NiThO₃ (space group Pnma, #62); r²SCAN+U; incompressibility 178 GPa
Fe₅Co₄Ge (space group R3̄m, #166); r²SCAN; magnetic moment 2.00 μ_B/atom
Mg4ZrN4 (space group P-1); diffusion Monte Carlo on cohesion (with LDA's fixed nodes, against r²SCAN); ΔE_coh (DMC − DFT) -0.11 eV/atom
TiRuAs (space group Ima2, #46); r²SCAN (remark: the magnetic order is undecided); magnetic moment 0.10 μ_B/atom
NdCo₁₂B₆ (space group R3̄m, #166); r²SCAN; V/N 9.9 Å^3/atom
BaSnO₃ (barium metastannate) (space group R3̄, #148); r²SCAN; shear modulus 40 GPa; modulus of elasticity in tension 106 GPa [measured: BaSnO3 (Pm-3m): shear modulus = 99.9 GPa (polycrystal, 95% dense, ultrasonic pulse-echo), Young's modulus = 244 GPa (powder, ultrasonic pulse-echo)]
Sr₂CuO₄ (space group I4/mmm, #139); r²SCAN; D_calc 5.54 g cm⁻³; energy above the lowest-energy combination of other phases 33 meV per atom; cohesive energy 4.71 eV/atom
Ga2SnTe (space group I-42d); HSE; theoretical band gap 0.60 eV
GaSiO₃ (space group P3̄1m, #162); derived from AFQMC on cohesion (with the RPA's size correction); correlation energy contribution to cohesion 1.95 eV/atom
SnTaS₂ (space group P6₃/mmc, #194); r²SCAN+rVV10; D_calc 7.29 g cm⁻³; energy above the lowest-energy combination of other phases -19 meV per atom; cohesive energy 5.46 eV/atom; DOS(E_F) 0.24 per eV per atom [measured: density = 7.31 g/cm³ (density from cell, neutron powder diffraction)]
Mg2FeO2(BO3) (space group Pbam); r²SCAN+U; incompressibility 168 GPa
Rb₆Si₂O₇ (space group P2₁/c, #14); r²SCAN; magnetic moment 0.00 μ_B/atom